Simulation summary

Formula  Space group  Method  Cell volume per atom [Å3/atom]  lab value
manganous fluoride  Fd-3m, no. 227  r2SCAN+U  32.5  MnF2 (P42/mnm): volume 13.10 Å³/atom (diffraction)